First-principles data

MoN₃Zr₂ (P-3m1) was studied in DFT-LDA, where its formation enthalpy equals -1.63 eV atom⁻¹. Ag₂In₂Sn (Cm) was studied in GGA-PBE, where its formation enthalpy equals 0.05 eV atom⁻¹. Within PW91, Si₂Sn (P6/mmm) is found to have a density of states within about 0.2 eV of the Fermi energy of 0.593 states/eV per atom, a Fermi velocity averaged over the Fermi surface of 9.995 10⁵ m/s and a relative energy E_rel (reference: P-3m1 structure) of 247.4 meV atom⁻¹. Within GW (G₀W₀@LDA), PbSSeSn (P3m1) is found to have a calculated minimum direct energy gap of 0.915 eV. AlLaO₃ (I4/mcm) was studied in PET-MAD-S 1.6 (machine-learned potential), where its average volume per atom equals 10.8 Å3/atom. Measurements on AlLaO3 (Pm-3m) find a volume of 11.11 Å³/atom (diffraction). CSi₇ (P3m1) was studied in GFN1-xTB (tight binding), where its min. optical phonon freq. at Γ (imag. as negative) equals 60.90 cm^-1. Within GGA-PBEsol, TeZn (remark: doubtful) is found to have a relative permittivity ε_r (electronic contribution, averaged over directions) of 9.072 and an orientationally averaged refractive index in the long-wavelength limit of 3.012. Experiment gives TeZn (F-43m) an electronic permittivity of 7.28 and a refractive index of 2.99 (cubic, at 633 nm). IrCuAl6 (P-6m2) was studied in r²SCAN, where its density of states within about 0.2 eV of the Fermi energy equals 0.302 states/eV per atom. AgGe₂Lu₂ (P4/mbm) (on the lattice of AgY2Ge2) was studied in GGA-PBE, where its mean distance to the closest neighbouring atom equals 2.770 Å and its average nearest-neighbor distance at the 15-coordinate Lu site equals 3.346 Å. InAl2P3 (P3m1) was studied in GGA-PBE, where its average volume per atom equals 22.7 Å3/atom. CaO₂ (I4/mmm) (on the lattice of SrO2) was studied in PBE0, where its calculated electronic band gap equals 5.34 eV. hexagonal La₂O₃ (P-3m1) was studied in PBE+D3(BJ) (remark: doubtful), where its electron band mass equals 1.36 m_e.